DFT results

Calculations on a neutral Zn vacancy (site 2 of 2) in Zn5C2Te (space group P31m) (under -2% of biaxial strain in the (0001) plane (on the ordered crystal's own axes), 24-atom cell, from the pure elements) with SevenNet-0 (machine-learned potential) yield a formation energy E_f of 1.3 eV.
With r²SCAN, we obtain for Ta2NbVN4 (space group Amm2) a formation energy per atom of -1.3 eV atom⁻¹.
Calculations on Sb replacing Ta in θ-TaN (space group P-6m2) (1 of 18 replaced) with PBEsol yield a mean density of states in a window of roughly ±0.4 eV centred on E_F of 0.062 states/eV per atom.
Calculations on Cd replacing Ag (site 2 of 4) in AgAlTe2 (space group Pm) (1 of 8 replaced) with PBE (remark: doubtful: it includes the strain energy of another functional's geometry) yield an energy of substitution of -0.5 eV.
When LiAlO2 (P41212) is measured, the volume is 10.43 Å³/atom (345 K, diffraction). With SevenNet-0 (machine-learned potential), we obtain for LiAlO2 (space group P41212) a volume of 11 A^3/atom.
With PBEsol, we obtain for W3GeSi5 (space group Imm2) (remark: doubtful: it includes the strain energy of another functional's geometry) a formation energy per atom of -0.4 eV atom⁻¹.
Calculations on a neutral Si vacancy defect (next to 4 Ge) in Si2SnGe (space group Pmm2) (24-atom host supercell, chemical potentials taken from the elemental phases) with PET-OMAD-S (machine-learned potential) yield a formation energy E_f of 2.4 eV.
Calculations on a CaFe2P2(101) slab (space group I4/mmm) (10.7 Å slab) with vdW-DF (remark: doubtful: it includes the strain energy of another functional's geometry) yield a surface formation energy of 1.6 J m⁻².
With LDA, we obtain for a TaWN2(11-20) slab (space group P3m1) (4.5 Å slab) an average nearest-neighbor distance ⟨d_NN⟩ of 1.983 Å, a film thickness t from the outermost nuclear positions of 3.284 Å and a minimum nearest-neighbour distance of 1.927 Å.
With PBE, we obtain for MnNiTi2O6 (space group R3) (remark: not the ground state; doubtful: it includes the strain energy of another functional's geometry) an alloy formation enthalpy from the R-3 parent compounds NiTiO3 and MnTiO3 of -1.292 meV atom⁻¹.
With PBE, we obtain for the (100) surface of α-ZrSi (space group Pnma) (7.0 Å film) a mean density of states in a window of roughly ±0.2 eV centred on E_F of 0.573 states/eV per atom.
With LDA+SOC, we obtain for a sheet of HfTiGe2Te8 (remark: doubtful: it includes the strain energy of another functional's geometry) a formation energy per atom of -0.3 eV atom⁻¹.
With SevenNet-0 (machine-learned potential), we obtain for CdZn5S2O4 (space group P3m1) a volume of 16 A^3/atom.
Calculations on NbTiCN (space group I-4m2) with PBE yield a mean density of states in a window of roughly ±0.4 eV centred on E_F of 0.347 states/eV per atom.
With PET-OMat-S (machine-learned potential), we obtain for a neutral S vacancy defect in Rb2MnS2 (space group Ibam) (30-atom host supercell, chemical potentials taken from the elemental phases) (remark: not the ground state) a formation energy E_f of 3.9 eV.
Calculations on a nanosheet of Sn2SSe3 (space group P2_1/m) (3-layer slab) with r2SCAN+D3(BJ) yield a directionally averaged hole effective mass (harmonic mean) of 0.393 m_e.